Relaxed structures from a DFT study of Ag on Zr's site in HfZrO4 (Cmmm)

They can include metastable forms and reference structures, such as a clean host or a free molecule. Learned potentials proposed many of the starting structures, and made any amorphous part.

A periodic cell (AgHf12O48Zr11, charge -3), relaxed in r2SCAN with forces of up to 0.22 eV/Å left:
72
Lattice="6.855 -6.8707 0 -6.855 -6.8707 0 0 0 -9.7154" pbc="T T T"
Hf -3.425 -10.283 -9.697
Hf -3.425 -3.463 -9.696
O -0.027 -12.413 -8.1
Zr 0.001 -10.306 -8.1
O -3.427 -9.108 -8.099
O 3.428 -8.954 -8.1
O 0.028 -8.2 -8.1
Ag -3.446 -6.874 -8.097
Zr 3.427 -6.874 -8.1
O 0.027 -5.543 -8.1
O 3.431 -4.792 -8.1
O -3.423 -4.639 -8.1
Zr 0.001 -3.434 -8.1
O -0.022 -1.329 -8.099
Hf -3.425 -10.285 -6.503
O -1.335 -10.302 -6.478
O 1.339 -10.315 -6.479
Hf 0.003 -6.871 -6.473
O 2.104 -6.871 -6.474
O 4.753 -6.873 -6.475
Hf 6.853 -6.87 -6.473
Hf -3.426 -3.464 -6.503
O -1.335 -3.44 -6.478
O 1.34 -3.433 -6.479
O -4.927 -6.866 -6.227
O -1.926 -6.871 -6.232
Zr 0.002 -10.307 -4.858
O -3.427 -9.009 -4.857
Zr -3.422 -6.874 -4.91
Zr 3.43 -6.873 -4.855
O -3.423 -4.736 -4.856
Zr 0.002 -3.437 -4.858
O -0.092 -12.4 -4.838
O 3.429 -8.978 -4.847
O 0.093 -8.215 -4.84
O 0.092 -5.529 -4.839
O 3.431 -4.768 -4.845
O -0.087 -1.343 -4.84
O 1.348 -10.352 -3.242
O -1.343 -10.263 -3.241
Hf -6.831 -6.872 -3.241
O -4.798 -6.871 -3.243
O -2.051 -6.873 -3.242
Hf -0.02 -6.873 -3.241
O 2.089 -6.872 -3.243
O 4.77 -6.875 -3.241
O -1.342 -3.478 -3.241
Hf -3.425 -3.433 -3.242
O 1.348 -3.393 -3.242
Hf 3.431 -3.441 -3.241
O -0.09 -12.4 -1.645
Zr 0.003 -10.306 -1.625
O -3.427 -9.009 -1.627
O 3.427 -8.978 -1.638
O 0.094 -8.215 -1.646
Zr -3.423 -6.872 -1.573
Zr 3.428 -6.873 -1.629
O 0.093 -5.529 -1.646
O 3.429 -4.768 -1.639
O -3.425 -4.736 -1.628
Zr 0.004 -3.436 -1.625
O -0.087 -1.344 -1.645
O -4.927 -6.869 -0.256
O -1.926 -6.873 -0.255
O -1.336 -10.301 -0.006
O 1.34 -10.314 -0.005
Hf 0.002 -6.87 -0.009
O 2.104 -6.872 -0.011
O 4.752 -6.874 -0.011
Hf 6.851 -6.87 -0.01
O -1.335 -3.44 -0.007
O 1.34 -3.432 -0.005

A periodic cell (AgHf12O48Zr11, charge -1, atomic moments summing to 1.9 μB), relaxed in r2SCAN:
72
Lattice="6.855 -6.8707 0 -6.855 -6.8707 0 0 0 -9.7154" pbc="T T T"
Hf -3.428 -10.284 -9.713
Hf -6.851 -6.871 -9.713
Hf -3.428 -3.46 -9.713
O -0.013 -12.417 -8.1
Zr 0.002 -10.307 -8.1
O -3.426 -9.014 -8.1
O 3.429 -8.989 -8.1
O 0.016 -8.197 -8.099
Ag -3.425 -6.872 -8.1
Zr 3.429 -6.872 -8.1
O 0.016 -5.546 -8.099
O 3.429 -4.756 -8.1
O -3.425 -4.73 -8.1
Zr 0.001 -3.436 -8.1
O -0.012 -1.327 -8.1
Hf -3.424 -10.284 -6.487
O -1.34 -10.307 -6.477
O 1.345 -10.306 -6.479
Hf -6.85 -6.872 -6.483
Hf -0.001 -6.872 -6.487
O 2.09 -6.872 -6.482
O 4.768 -6.872 -6.48
Hf -3.424 -3.461 -6.487
O -1.34 -3.436 -6.477
O 1.345 -3.439 -6.479
O -4.82 -6.872 -6.406
O -2.03 -6.873 -6.404
O -0.016 -12.416 -4.857
Zr 0.005 -10.307 -4.861
O -3.429 -8.993 -4.853
O 3.427 -8.984 -4.861
O 0.022 -8.198 -4.857
Zr -3.428 -6.872 -4.887
Zr 3.426 -6.872 -4.861
O 0.022 -5.545 -4.857
O -3.428 -4.751 -4.854
O 3.428 -4.761 -4.861
Zr 0.004 -3.437 -4.862
O -0.015 -1.328 -4.857
O -1.344 -10.301 -3.244
O 1.347 -10.314 -3.24
Hf 3.429 -10.3 -3.242
Hf -6.84 -6.872 -3.24
O -4.78 -6.872 -3.24
O -2.071 -6.872 -3.243
Hf -0.011 -6.872 -3.243
O 2.083 -6.872 -3.24
O 4.775 -6.872 -3.244
O -1.344 -3.442 -3.244
O 1.347 -3.431 -3.24
Hf 3.429 -3.445 -3.242
O -0.019 -12.416 -1.627
Zr -0.001 -10.307 -1.622
O -3.424 -8.993 -1.631
O 3.43 -8.983 -1.624
O 0.019 -8.198 -1.627
Zr -3.424 -6.872 -1.597
Zr 3.431 -6.872 -1.623
O 0.019 -5.545 -1.627
O -3.423 -4.752 -1.631
O 3.431 -4.761 -1.623
Zr -0.001 -3.436 -1.622
O -0.018 -1.328 -1.627
O -4.822 -6.872 -0.08
O -2.031 -6.873 -0.079
O -1.342 -10.309 -0.005
O 1.343 -10.308 -0.007
Hf -0.002 -6.872 0
O 2.09 -6.872 -0.004
O 4.768 -6.873 -0.002
O -1.342 -3.434 -0.005
O 1.343 -3.437 -0.007

A periodic cell (AgHf12O48Zr11, charge +1), relaxed in r2SCAN:
72
Lattice="6.855 -6.8707 0 -6.855 -6.8707 0 0 0 -9.7154" pbc="T T T"
O -4.753 -6.877 -9.658
O -2.118 -6.88 -9.664
Hf 0.004 -6.877 -9.696
O 2.072 -6.878 -9.711
O 4.765 -6.879 -9.711
Hf 6.833 -6.877 -9.699
O -0.022 -12.425 -8.097
Zr -0.01 -10.312 -8.096
O 3.418 -9.031 -8.096
O -3.436 -8.915 -8.096
O 0.003 -8.201 -8.096
Ag -3.438 -6.877 -8.097
Zr 3.42 -6.878 -8.096
O 0 -5.554 -8.096
O -3.434 -4.842 -8.097
O 3.418 -4.725 -8.096
Zr -0.01 -3.442 -8.096
O -0.018 -1.328 -8.095
O -1.357 -10.314 -6.475
O 1.338 -10.312 -6.475
O -4.756 -6.872 -6.529
O -2.121 -6.878 -6.533
Hf 0.005 -6.877 -6.495
O 2.072 -6.878 -6.481
O 4.764 -6.877 -6.482
Hf 6.833 -6.876 -6.495
Hf -3.437 -3.457 -6.458
O -1.357 -3.44 -6.476
O 1.338 -3.446 -6.475
Hf 3.418 -3.428 -6.459
O 0.026 -12.432 -4.867
Zr -0.01 -10.312 -4.86
O 3.419 -8.995 -4.869
O -0.048 -8.191 -4.869
Zr -3.436 -6.878 -4.855
Zr 3.418 -6.878 -4.856
O -0.046 -5.563 -4.868
O 3.419 -4.761 -4.868
Zr -0.01 -3.442 -4.861
O 0.026 -1.322 -4.868
O -3.439 -8.981 -4.848
O -3.437 -4.774 -4.846
O -1.357 -10.335 -3.238
O 1.337 -10.29 -3.239
Hf 3.418 -10.31 -3.238
O -4.772 -6.879 -3.239
O -2.103 -6.877 -3.237
Hf -0.019 -6.877 -3.239
O 2.068 -6.878 -3.238
O 4.768 -6.878 -3.238
O 1.336 -3.464 -3.239
O -1.357 -3.42 -3.238
Hf 3.417 -3.445 -3.238
Hf -0.001 -0.007 -3.237
O 0.028 -12.433 -1.61
Zr -0.01 -10.313 -1.617
O -3.438 -8.981 -1.63
O 3.416 -8.995 -1.609
O -0.046 -8.192 -1.608
Zr -3.438 -6.877 -1.622
Zr 3.416 -6.877 -1.621
O -0.044 -5.562 -1.609
O -3.437 -4.774 -1.63
O 3.416 -4.76 -1.609
Zr -0.01 -3.442 -1.616
O 0.028 -1.321 -1.609
O -1.357 -10.315 -0.003
O 1.338 -10.312 -0.001
Hf -3.438 -3.455 -0.019
O -1.358 -3.438 -0.002
O 1.338 -3.444 -0.001
Hf 3.418 -3.427 -0.018

A periodic cell (AgHf12O48Zr11, charge -2, atomic moments summing to 1 μB), relaxed in r2SCAN:
72
Lattice="6.855 -6.8707 0 -6.855 -6.8707 0 0 0 -9.7154" pbc="T T T"
Hf -3.426 -10.271 -9.71
Hf -3.426 -3.473 -9.71
O -0.021 -12.414 -8.101
Zr 0.002 -10.307 -8.1
O -3.427 -9.004 -8.1
O 3.429 -8.995 -8.1
O 0.024 -8.201 -8.099
Ag -3.428 -6.872 -8.1
Zr 3.429 -6.872 -8.1
O 0.024 -5.543 -8.099
O -3.426 -4.741 -8.1
O 3.43 -4.75 -8.1
Zr 0.001 -3.436 -8.1
O -0.02 -1.33 -8.101
Hf -3.426 -10.271 -6.489
O -1.341 -10.294 -6.48
O 1.344 -10.321 -6.48
Hf -6.85 -6.871 -6.479
Hf 0 -6.872 -6.476
O 2.104 -6.872 -6.481
O 4.757 -6.872 -6.482
Hf -3.426 -3.474 -6.489
O -1.341 -3.449 -6.48
O 1.344 -3.424 -6.48
O -4.885 -6.87 -6.293
O -1.956 -6.872 -6.279
Zr 0.002 -10.307 -4.86
O -3.427 -9.002 -4.851
O 3.43 -8.987 -4.865
Zr -3.423 -6.873 -4.896
Zr 3.43 -6.872 -4.861
O 3.43 -4.757 -4.864
O -3.426 -4.743 -4.85
Zr 0.002 -3.437 -4.861
O -0.069 -12.406 -4.847
O 0.076 -8.21 -4.844
O 0.076 -5.534 -4.843
O -0.067 -1.338 -4.847
O -1.344 -10.277 -3.242
O 1.347 -10.338 -3.241
Hf 3.429 -10.298 -3.242
Hf -6.839 -6.872 -3.243
O -4.797 -6.872 -3.244
O -2.055 -6.872 -3.24
Hf -0.012 -6.872 -3.241
O 2.093 -6.872 -3.242
O 4.766 -6.873 -3.242
O -1.344 -3.466 -3.242
O 1.347 -3.407 -3.242
Hf 3.429 -3.447 -3.242
O -0.073 -12.405 -1.641
Zr 0.002 -10.307 -1.623
O -3.426 -9.001 -1.633
O 3.427 -8.987 -1.62
O 0.072 -8.209 -1.637
Zr -3.428 -6.872 -1.587
Zr 3.428 -6.872 -1.622
O 0.071 -5.535 -1.637
O 3.428 -4.757 -1.62
O -3.425 -4.743 -1.634
Zr 0.001 -3.437 -1.623
O -0.072 -1.339 -1.64
O -4.896 -6.871 -0.206
O -1.966 -6.873 -0.191
O -1.341 -10.294 -0.004
O 1.344 -10.321 -0.004
Hf -6.852 -6.871 -0.008
Hf -0.002 -6.871 -0.004
O 2.101 -6.872 -0.002
O 4.754 -6.873 -0.003
O -1.341 -3.45 -0.004
O 1.344 -3.424 -0.004

A periodic cell (AgHf12O48Zr11, atomic moments summing to 0.9 μB), relaxed in r2SCAN:
72
Lattice="6.855 -6.8707 0 -6.855 -6.8707 0 0 0 -9.7154" pbc="T T T"
O -4.759 -6.872 -9.688
O -2.094 -6.872 -9.684
Hf 0.007 -6.872 -9.704
Hf 6.851 -6.872 -9.706
O -0.005 -12.419 -8.1
Zr 0.002 -10.307 -8.1
O -3.426 -9.034 -8.1
O 3.429 -8.979 -8.1
O 0.008 -8.195 -8.099
Ag -3.426 -6.872 -8.1
Zr 3.429 -6.872 -8.1
O 0.008 -5.549 -8.099
O 3.429 -4.766 -8.1
O -3.426 -4.71 -8.1
Zr 0.001 -3.437 -8.1
O -0.004 -1.325 -8.1
Hf -3.425 -10.3 -6.484
O -1.34 -10.323 -6.476
O 1.344 -10.291 -6.476
O -4.757 -6.872 -6.515
O -2.093 -6.872 -6.511
Hf 0.007 -6.872 -6.493
O 2.079 -6.872 -6.48
O 4.78 -6.872 -6.48
Hf 6.851 -6.872 -6.495
O 1.344 -3.453 -6.476
Hf -3.425 -3.444 -6.484
O -1.34 -3.421 -6.476
O 0.032 -12.425 -4.869
Zr 0.003 -10.307 -4.863
O -3.428 -8.983 -4.859
O 3.43 -8.979 -4.855
O -0.027 -8.189 -4.867
Zr -3.426 -6.872 -4.877
Zr 3.429 -6.872 -4.858
O -0.026 -5.555 -4.867
O -3.428 -4.761 -4.86
O 3.43 -4.765 -4.854
Zr 0.003 -3.437 -4.863
O 0.032 -1.319 -4.868
O -1.344 -10.319 -3.242
O 1.347 -10.296 -3.241
Hf 3.429 -10.303 -3.242
Hf -6.838 -6.872 -3.242
O -4.762 -6.872 -3.24
O -2.09 -6.872 -3.243
Hf -0.014 -6.872 -3.242
O 2.073 -6.872 -3.241
O 4.785 -6.872 -3.242
O -1.344 -3.425 -3.242
O 1.347 -3.448 -3.241
Hf 3.429 -3.441 -3.242
O 0.03 -12.426 -1.616
Zr 0.001 -10.307 -1.62
O -3.425 -8.983 -1.624
O 3.428 -8.979 -1.63
O -0.029 -8.189 -1.615
Zr -3.426 -6.872 -1.606
Zr 3.429 -6.872 -1.626
O -0.029 -5.555 -1.615
O -3.424 -4.761 -1.625
O 3.428 -4.766 -1.63
Zr 0 -3.437 -1.62
O 0.03 -1.318 -1.616
Hf -3.426 -10.3 -0.001
O -1.341 -10.324 -0.008
O 1.343 -10.292 -0.008
O 2.078 -6.872 -0.004
O 4.78 -6.872 -0.004
O 1.343 -3.453 -0.008
Hf -3.426 -3.444 -0.001
O -1.341 -3.42 -0.008

A periodic cell (AgHf12O48Zr11, charge -2, atomic moments summing to 1 μB), relaxed in r2SCAN with forces of up to 0.17 eV/Å left:
72
Lattice="6.855 -6.8707 0 -6.855 -6.8707 0 0 0 -9.7154" pbc="T T T"
O -1.355 -10.33 -9.68
O 1.327 -10.339 -9.694
Hf -0.032 -6.892 -9.674
O 2.068 -6.889 -9.684
O 4.732 -6.892 -9.689
Hf 6.83 -6.891 -9.695
Hf -3.441 -3.49 -9.672
O -1.353 -3.459 -9.68
O 1.328 -3.456 -9.691
Hf 3.413 -3.435 -9.659
O -0.029 -12.436 -8.072
Zr -0.01 -10.329 -8.066
O -3.43 -9.061 -8.071
O 3.419 -8.998 -8.068
O 0.01 -8.221 -8.059
Ag -3.432 -6.883 -8.067
Zr 3.419 -6.892 -8.065
O 0.007 -5.566 -8.053
O 3.421 -4.788 -8.059
O -3.431 -4.72 -8.066
Zr -0.01 -3.461 -8.065
O -0.022 -1.35 -8.074
Hf -3.43 -10.283 -6.451
O 1.337 -10.331 -6.453
Hf -3.432 -3.483 -6.462
O 1.337 -3.452 -6.453
Hf 0.014 -0.027 -6.455
O -1.345 -10.316 -6.437
O -4.828 -6.875 -6.385
Hf 0.007 -6.899 -6.431
O 2.106 -6.896 -6.441
O 4.769 -6.896 -6.446
O -1.344 -3.463 -6.436
O -1.931 -6.899 -6.173
Zr -3.427 -6.885 -4.867
O -0.03 -12.435 -4.828
Zr 0.008 -10.325 -4.826
O -3.466 -9.02 -4.826
O 3.42 -9.002 -4.825
O 0.09 -8.235 -4.797
Zr 3.427 -6.888 -4.823
O 0.087 -5.553 -4.798
O -3.454 -4.761 -4.82
O 3.424 -4.779 -4.822
Zr 0.009 -3.465 -4.826
O -0.028 -1.352 -4.83
O 1.336 -10.355 -3.193
O -1.355 -10.299 -3.224
O -4.801 -6.894 -3.21
O -2.073 -6.895 -3.209
Hf -0.028 -6.894 -3.202
O 2.077 -6.892 -3.202
O 4.76 -6.895 -3.212
O -1.353 -3.48 -3.221
Hf 3.417 -3.46 -3.201
Hf -3.436 -3.446 -3.208
O 1.337 -3.432 -3.192
Hf 0.01 -0.024 -3.211
O -0.11 -12.423 -1.62
Zr -0.026 -10.333 -1.589
O -3.419 -9.022 -1.591
O 3.416 -9.003 -1.591
O 0.011 -8.222 -1.585
Zr 3.41 -6.893 -1.59
O 0.011 -5.565 -1.587
O -3.414 -4.763 -1.599
O 3.418 -4.783 -1.595
Zr -0.023 -3.453 -1.588
O -0.103 -1.363 -1.614
Zr -3.446 -6.895 -1.55
O -4.941 -6.885 -0.239
O -2.045 -6.885 -0.033

A periodic cell (AgHf12O48Zr11, charge -3), relaxed in r2SCAN with forces of up to 0.19 eV/Å left:
72
Lattice="6.855 -6.8707 0 -6.855 -6.8707 0 0 0 -9.7154" pbc="T T T"
Hf 0.001 -13.731 -9.703
Hf -3.402 -10.275 -9.681
O -1.314 -10.295 -9.701
O 1.36 -10.302 -9.708
Hf 0.004 -6.86 -9.706
O 2.113 -6.86 -9.713
O 4.764 -6.862 -9.703
Hf -3.402 -3.453 -9.678
O -1.313 -3.427 -9.702
O 1.359 -3.421 -9.707
O -0.003 -12.402 -8.081
Zr 0.027 -10.295 -8.08
O -3.407 -9.111 -8.083
O 3.446 -8.941 -8.081
O 0.051 -8.191 -8.083
Ag -3.577 -6.869 -8.092
Zr 3.425 -6.862 -8.081
O 0.05 -5.53 -8.082
O 3.447 -4.784 -8.082
O -3.407 -4.618 -8.083
Zr 0.027 -3.426 -8.081
O 0.002 -1.317 -8.079
Hf -3.403 -10.274 -6.485
O -1.314 -10.293 -6.462
O 1.36 -10.304 -6.456
Hf 0.002 -6.861 -6.457
O 2.115 -6.861 -6.452
O 4.766 -6.861 -6.463
Hf -3.404 -3.456 -6.488
O -1.314 -3.429 -6.462
O 1.36 -3.422 -6.457
Hf 0.006 -13.73 -6.445
O -1.922 -6.864 -6.231
O -4.92 -6.845 -6.191
Zr -3.402 -6.861 -4.901
O -0.086 -12.389 -4.817
Zr 0.017 -10.296 -4.839
O -3.408 -9 -4.84
O 3.446 -8.966 -4.83
O 0.106 -8.204 -4.821
Zr 3.448 -6.861 -4.839
O 0.105 -5.518 -4.821
O 3.447 -4.757 -4.826
O -3.401 -4.724 -4.837
Zr 0.018 -3.426 -4.84
O -0.079 -1.332 -4.822
Hf -3.408 -10.297 -3.226
O 1.365 -10.342 -3.224
O -1.326 -10.249 -3.225
Hf -6.808 -6.862 -3.217
O -4.778 -6.862 -3.226
O -2.036 -6.862 -3.226
Hf 0.001 -6.862 -3.223
O 2.106 -6.864 -3.224
O 4.783 -6.865 -3.225
O -1.326 -3.468 -3.225
Hf -3.407 -3.419 -3.226
O 1.365 -3.379 -3.224
O -0.091 -12.387 -1.63
Zr 0.021 -10.298 -1.608
O -3.401 -9 -1.608
O 3.445 -8.967 -1.619
O 0.103 -8.203 -1.627
Zr 3.448 -6.86 -1.612
O 0.105 -5.518 -1.629
O 3.446 -4.758 -1.623
O -3.4 -4.723 -1.611
Zr 0.022 -3.423 -1.608
O -0.088 -1.334 -1.629
Zr -3.395 -6.861 -1.548
O -4.928 -6.857 -0.281
O -1.922 -6.857 -0.213

A periodic cell (AgHf24O96Zr23, charge -3), relaxed in r2SCAN:
144
Lattice="-13.71 0 0 -6.855 -6.8707 9.7154 -6.855 6.8707 9.7154" pbc="T T T"
Ag -10.293 -0.001 1.619
Zr -3.429 0 1.619
O -15.82 0 3.246
Hf -13.715 0 3.241
Hf -6.853 0 3.241
O -4.746 0.001 3.246
O -11.787 0.003 3.501
O -8.78 0 3.497
Zr -10.282 0 4.776
Zr -13.722 -3.427 4.86
Zr -6.844 -3.427 4.86
O -10.283 -2.133 4.864
O -3.428 -2.116 4.858
O -13.804 -1.34 4.885
O -6.763 -1.34 4.885
Zr -17.138 0 4.862
O -13.805 1.34 4.885
O -6.763 1.34 4.885
O -10.282 2.133 4.865
O -3.428 2.116 4.859
Zr -13.722 3.427 4.86
Zr -6.844 3.428 4.86
O -15.056 -3.459 6.489
O -5.51 -3.46 6.489
Hf -17.138 -3.435 6.499
O -12.364 -3.411 6.466
Hf -10.283 -3.436 6.456
O -8.201 -3.41 6.466
O -15.795 0 6.492
Hf -13.704 0 6.474
O -11.645 0 6.514
O -8.921 0 6.515
Hf -6.862 0 6.474
O -4.771 0 6.492
Hf -17.138 3.435 6.499
O -12.364 3.41 6.466
Hf -10.283 3.436 6.456
O -8.201 3.411 6.466
O -15.056 3.461 6.489
O -5.51 3.46 6.489
O -13.618 -5.531 8.069
O -6.95 -5.531 8.069
O -10.283 -4.754 8.096
O -17.137 -4.737 8.09
Zr -13.699 -3.444 8.095
Zr -6.867 -3.444 8.095
O -17.138 -2.1 8.08
O -10.283 -2.117 8.1
O -13.715 -1.325 8.102
O -6.85 -1.325 8.102
Zr -17.138 0 8.095
Zr -10.284 0 8.066
O -13.715 1.326 8.102
O -6.851 1.326 8.102
O -17.138 2.1 8.08
O -10.283 2.117 8.1
Zr -13.698 3.444 8.095
Zr -6.867 3.444 8.095
O -17.138 4.737 8.091
O -10.283 4.755 8.096
O -13.617 5.531 8.069
O -6.949 5.531 8.069
Hf -6.86 -6.87 9.713
Hf -17.138 -3.46 9.742
O -19.231 -3.429 9.704
O -15.044 -3.428 9.703
O -12.361 -3.426 9.726
Hf -10.283 -3.434 9.71
O -8.204 -3.426 9.726
O -18.491 0 9.716
O -15.785 0 9.716
Hf -13.709 0 9.713
O -11.631 0 9.722
O -8.935 0 9.722
Hf -6.858 0 9.713
O -19.231 3.429 9.703
O -15.044 3.429 9.703
O -12.361 3.426 9.726
Hf -10.283 3.435 9.71
O -8.204 3.427 9.726
Hf -17.137 3.46 9.742
O -20.591 -5.543 11.335
O -13.686 -5.543 11.335
O -10.283 -4.752 11.335
O -17.136 -4.625 11.335
Zr -20.548 -3.444 11.335
Zr -13.728 -3.444 11.335
O -17.138 -2.073 11.335
O -10.283 -2.113 11.335
O -20.562 -1.324 11.335
O -13.713 -1.325 11.335
Zr -17.138 0 11.335
Zr -10.283 0 11.335
O -20.563 1.325 11.335
O -13.713 1.325 11.335
O -17.137 2.073 11.335
O -10.283 2.113 11.335
Zr -20.548 3.444 11.335
Zr -13.727 3.444 11.335
O -17.138 4.624 11.335
O -10.283 4.753 11.335
O -20.589 5.544 11.335
O -13.685 5.544 11.335
Hf -17.138 -3.46 12.928
O -21.914 -3.426 12.944
O -12.361 -3.426 12.944
O -22.644 0 12.948
O -11.631 0.001 12.947
O -21.914 3.427 12.944
O -12.361 3.426 12.944
Hf -17.138 3.459 12.928
O -19.231 -3.429 12.967
O -15.044 -3.428 12.966
Hf -10.283 -3.435 12.96
Hf -20.567 0 12.957
O -18.491 0 12.953
O -15.785 0 12.954
Hf -13.708 0 12.957
O -19.231 3.428 12.967
O -15.044 3.429 12.966
Hf -10.283 3.435 12.96
O -17.138 -2.1 14.589
O -10.283 -2.117 14.569
O -20.56 -1.326 14.567
O -13.715 -1.326 14.567
Zr -23.993 0 14.604
Zr -17.138 0 14.575
O -20.561 1.326 14.568
O -13.716 1.326 14.568
O -17.137 2.1 14.59
O -10.283 2.117 14.569
O -22.631 0 16.155
Hf -20.572 0 16.196
O -18.481 0 16.177
O -15.795 0 16.178
Hf -13.703 0 16.196
O -11.645 0.001 16.155
Zr -17.138 0 17.807
Zr -23.992 0 17.894
O -25.498 0.002 19.168
O -22.489 -0.001 19.172
Hf -20.562 0 19.429
O -18.456 0 19.423
O -15.821 0 19.423

A periodic cell (AgHf24O96Zr23, charge -1, atomic moments summing to 1.9 μB), relaxed in r2SCAN with forces of up to 0.11 eV/Å left:
144
Lattice="-13.71 0 0 -6.855 -6.8707 9.7154 -6.855 6.8707 9.7154" pbc="T T T"
Hf -13.709 0 0.005
Hf -6.856 0 0.005
Ag -10.283 0 1.619
Zr -3.427 0 1.619
O -15.803 0 3.241
Hf -13.71 0 3.234
Hf -6.856 0 3.234
O -4.762 0 3.241
O -11.68 0.001 3.307
O -8.885 0 3.308
Zr -10.283 0 4.81
Zr -13.713 -3.434 4.858
Zr -6.851 -3.434 4.858
O -10.283 -2.121 4.864
O -3.428 -2.113 4.856
O -13.729 -1.327 4.865
O -6.835 -1.327 4.865
Zr -3.428 0 4.857
O -13.729 1.327 4.865
O -6.835 1.327 4.865
O -10.283 2.121 4.864
O -3.428 2.113 4.856
Zr -13.713 3.434 4.858
Zr -6.851 3.434 4.858
Hf -17.138 -3.432 6.482
O -15.056 -3.437 6.48
O -12.364 -3.434 6.474
Hf -10.283 -3.439 6.472
O -8.201 -3.433 6.473
O -5.509 -3.438 6.481
O -15.791 0 6.479
Hf -13.704 0 6.477
O -11.632 0 6.479
O -8.933 0 6.479
Hf -6.861 0 6.476
O -4.774 0 6.479
Hf -17.137 3.432 6.482
O -15.056 3.437 6.48
O -12.364 3.434 6.474
Hf -10.283 3.439 6.472
O -8.201 3.434 6.473
O -5.509 3.437 6.481
O -13.691 -5.544 8.089
O -6.875 -5.544 8.089
O -17.137 -4.75 8.09
O -10.282 -4.758 8.099
Zr -13.707 -3.437 8.096
Zr -6.859 -3.437 8.096
O -17.138 -2.108 8.093
O -10.283 -2.114 8.095
O -13.709 -1.323 8.098
O -6.856 -1.323 8.098
Zr -17.138 0 8.095
Zr -10.282 0 8.08
O -13.709 1.323 8.098
O -6.856 1.323 8.098
O -17.138 2.108 8.093
O -10.282 2.114 8.095
Zr -13.707 3.437 8.096
Zr -6.859 3.437 8.096
O -17.137 4.75 8.09
O -10.283 4.758 8.099
O -13.69 5.544 8.089
O -6.875 5.544 8.089
O -11.617 -6.871 9.713
Hf -17.137 -3.455 9.722
O -19.226 -3.43 9.71
O -15.049 -3.43 9.71
O -12.363 -3.432 9.717
Hf -10.283 -3.433 9.714
O -8.203 -3.431 9.717
O -18.485 0 9.716
O -15.789 0 9.716
Hf -13.707 0 9.715
O -11.628 0 9.714
O -8.937 0 9.714
Hf -6.858 0 9.714
O -19.226 3.43 9.71
O -15.049 3.43 9.71
O -12.363 3.431 9.717
Hf -10.283 3.433 9.714
O -8.203 3.432 9.717
Hf -17.137 3.455 9.722
O -8.948 6.87 9.713
O -20.583 -5.545 11.335
O -13.693 -5.545 11.335
O -10.282 -4.755 11.335
O -17.137 -4.72 11.334
Zr -20.56 -3.439 11.335
Zr -13.716 -3.439 11.334
O -17.138 -2.11 11.335
O -10.283 -2.111 11.335
O -20.566 -1.323 11.334
O -13.708 -1.323 11.335
Zr -17.137 0 11.335
Zr -10.282 0 11.335
O -20.567 1.323 11.334
O -13.709 1.323 11.335
O -17.137 2.11 11.335
O -10.282 2.111 11.335
Zr -20.56 3.439 11.335
Zr -13.716 3.439 11.335
O -17.138 4.72 11.335
O -10.283 4.755 11.335
O -20.583 5.545 11.335
O -13.692 5.545 11.335
Hf -17.138 -3.455 12.948
Hf -17.138 3.455 12.948
O -21.912 -3.431 12.953
O -19.226 -3.43 12.959
O -15.05 -3.43 12.959
O -12.363 -3.431 12.952
Hf -10.283 -3.433 12.956
O -22.647 0 12.955
Hf -20.568 0 12.954
O -18.485 0 12.953
O -15.789 0 12.954
Hf -13.707 0 12.955
O -11.628 0 12.955
O -21.912 3.431 12.953
O -19.226 3.43 12.959
O -15.05 3.43 12.959
O -12.363 3.431 12.952
Hf -10.283 3.433 12.956
O -17.137 -2.109 14.577
O -10.283 -2.114 14.575
O -20.566 -1.323 14.571
O -13.709 -1.323 14.571
Zr -23.993 0 14.589
Zr -17.137 0 14.575
O -20.566 1.323 14.572
O -13.709 1.324 14.571
O -23.992 2.114 14.575
O -17.137 2.109 14.577
O -22.643 0 16.191
Hf -20.57 0 16.193
O -18.484 0 16.19
O -15.791 0 16.19
Hf -13.704 0 16.193
O -11.632 0 16.191
Zr -17.137 0 17.813
Zr -23.992 0 17.859
O -25.39 0 19.361
O -22.595 -0.001 19.362
